In experiments on Ir (Fm-3m), the band gap is 0 eV (fcc, a metal, no gap). Calculations on face-centered cubic Ir with r²SCAN yield a theoretical energy gap of 0.00 eV.

Calculations on cubic LiCu₃ (Pm3̄m) (at the lattice parameters of AuCu₃) with r²SCAN (remark: doubtful) yield an average electron speed at the Fermi level of 8.256 10⁵ m/s.

With MACE-MPA-0+D3(BJ) (machine-learned potential), we obtain for rhombohedral NaLi₂Rh₃Te₆ (R3̄) a heat of formation of -0.59 eV atom⁻¹.

Calculations on orthorhombic CsLaCdTe₃ (Cmcm) (ε_[100] = +1.5%, uniaxial) with GGA-PBEsol yield a theoretical energy gap of 1.68 eV.

With GGA-PBEsol, we obtain for trigonal In₂TiF₆ (P3̄m1) a heat of formation of -2.65 eV atom⁻¹.

With r²SCAN, we obtain for rhombohedral Zr₂AuIn₃ (R3̄m) a volume of 21.2 Å³ per atom.

With WC, we obtain for tetragonal Pd₆Si (P4/mmm) (2 GPa) an electronic density of states near the Fermi level (within about 0.2 eV) of 0.606 states/eV per atom.

Calculations on monoclinic BaAl₂ZrO₆ (P2₁/c) with HSE06@PBE yield a theoretical energy gap of 5.77 eV.

Calculations on a 2D sheet of MoReS₄ (+4.5% in-plane biaxial strain) with r²SCAN yield a theoretical energy gap of 0.00 eV.

Calculations on hexagonal Rh₄Co₅Ni (P6̄m2) (ε_[112̄0] = +3%, uniaxial) with GGA-PBEsol yield a net magnetization of 1.01 μ_B/atom.

When In2Ge2O7 (C2/m) is measured, the volume is 12.54 Å³/atom (diffraction). Calculations on pyrochlore In₂Ge₂O₇ with SevenNet-0 (machine-learned potential) yield a volume of 10.9 Å³ per atom.

Calculations on orthorhombic BiSb₃S₃Te₃ (Imm2) (2 GPa) with r²SCAN yield an electronic density of states near the Fermi level (within about 0.2 eV) of 0.495 states/eV per atom.

Calculations on tetragonal FePdSb (P4/nmm) (all spins aligned parallel) with LDA yield a maximum site-projected spin moment of 1.903 μ_B.

Calculations on cubic NaPbCoH₆ (F4̄3m) with MACE-MPA-0 (machine-learned potential) yield a polycrystalline longitudinal elastic wave velocity vl of 3.293 km s⁻¹, a vt (polycrystal) of 1.443 km s⁻¹ and an elastic Debye temperature θD of 220.6 K.

Calculations on CrZn (P4/nmm) (spins 90° spiral) with LDA yield a maximum site-projected spin moment of 0.000 μ_B and a total energy with respect to the solution started from parallel spins of 0.000 meV per Cr atom.

Calculations on trigonal ordered Hg₀.₃₇₅Zn₀.₆₂₅S₀.₇₅Se₀.₂₅ (P3m1) with r²SCAN (remark: doubtful: the gap is so narrow that the bands may be inverted) yield an electron effective mass m* of 0.08 mₑ.